Computed values

With r2SCAN, we obtain for cubic SrTiO3 [Pm-3m] (+1.5% biaxial strain in the (001) plane, other dimensions held) (remark: doubtful) a harmonic mean of the directional hole effective masses of 1.217 m_0.
With MACE-MPA-0 (machine-learned potential), we obtain for CdMn4S5 [R-3m] (-0.75% biaxial strain in the (0001) plane) a mean atomic volume of 17.8 A^3/atom.
With PBEsol, we obtain for In2GaAlN4 [P3m1] (P3m1 order with 40% unlike pairs) a relative energy vs. the P3m1 ordering with 20% heteroatomic pairs of -4.142 meV atom⁻¹.
With SevenNet-l3i5 (machine-learned potential), we obtain for Cd4CI4 [I4/mmm] a mean atomic volume of 27.3 A^3/atom.
Calculations on CuAu-ordered AlInAs2 [P-4m2] (-0.8% uniaxial strain along [110]) with PET-OMAD-S (machine-learned potential) yield a mean atomic volume of 25.4 A^3/atom.
With LDA, we obtain for SbI3 [P63] (-1.2% uniaxial strain along [11-20]) (remark: doubtful) a m_e* of 0.45 m_0.
Calculations on ScInBi2O6 [R3] (+2.25% shear strain between [0001] and [11-20]) with LDA yield a calculated bandgap energy of 2.85 eV.
With PBE, we obtain for a free-standing 2D crystal of BiSbI6 a valence band maximum below the vacuum level of 6.35 eV.
When MnTe (Fm-3m) is measured, the volume is 26.73 Å³/atom (diffraction). With MACE-MPA-0 (machine-learned potential), we obtain for rock-salt MnTe [Fm-3m] (remark: not the ground state) a mean atomic volume of 24.2 A^3/atom.
Calculations on Au2O3 [Fdd2] (+1.6% uniaxial strain along [001]) with PBEsol yield a harmonic mean of the directional hole effective masses of 2.091 m_0, a strain-induced change in total energy of 0.302 meV atom⁻¹ and a σ_uniaxial (tensile > 0) of 0.697 GPa.
Experimentally, CoFe (Pm-3m) at ambient pressure has a saturation moment per atom of 2.4 μB (nearly complete atomic order). With r2SCAN, we obtain for B2 CoFe [Pm-3m] (at 10 GPa) a magnetic moment per atom of 2.37 μB/atom.
With PET-OMat-S (machine-learned potential), we obtain for InGa5P3Sb3 [Cm] (remark: without LO-TO splitting) a maximum zone-center phonon frequency (no LO-TO splitting) of 330 cm-1.
Calculations on Y2MnFePb2 [P-4m2] with r2SCAN yield a density of states at the Fermi level of 0.606 states/eV per atom, a spin polarization near the Fermi level of -62.27 % and a largest on-site spin moment of 3.916 μB.
With PBE, we obtain for BaMnWSnO6 [F-43m] (remark: doubtful: it includes the strain energy of another functional's geometry) a heat of formation of -2.08 eV/atom.
Calculations on Ge3Si [P-3m1] (+0.8% uniaxial strain along [0001]) with PBE yield a mean atomic volume of 23.1 A^3/atom.
With TPSS, we obtain for hexagonal close-packed Ta a D(E) averaged from about 0.2 eV below to about 0.2 eV above E_F of 1.288 states/eV per atom and a Fermi velocity averaged over the Fermi surface of 4.660 10⁵ m/s.
With MACE-MPA-0 (machine-learned potential), we obtain for TaSbSe5 [Cmcm] a heat of formation of 0.00 eV/atom.
Calculations on MgCdTe2 [P3m1] (+1.5% biaxial strain in the (0001) plane, other dimensions held) with r2SCAN yield a m_e* of 0.14 m_0.
Calculations on ZrSSe [R3m] with rev-vdW-DF2 yield a mean atomic volume of 24.0 A^3/atom.
Calculations on Cs2PdI6 [I4/mmm] (+1% biaxial strain in the (001) plane, other dimensions held) with HSE06@PBE yield a calculated bandgap energy of 0.93 eV.
With HSE03, we obtain for Al4Sb3P [P-43m] a calculated lowest direct band-gap energy E_dir of 1.464 eV.
With rev-vdW-DF2, we obtain for cubic perovskite PbSnO3 (remark: doubtful) a harmonic mean of the directional hole effective masses of 1.871 m_0.
With PW91, we obtain for TiSiC2 [P63mc] (-4.5% uniaxial strain along [1-100]) a harmonic mean of the directional hole effective masses of 0.466 m_0.
With rSCAN, we obtain for ZrHfSi2 [Pmmn] (remark: doubtful: it includes the strain energy of another functional's geometry) a heat of formation of -0.52 eV/atom.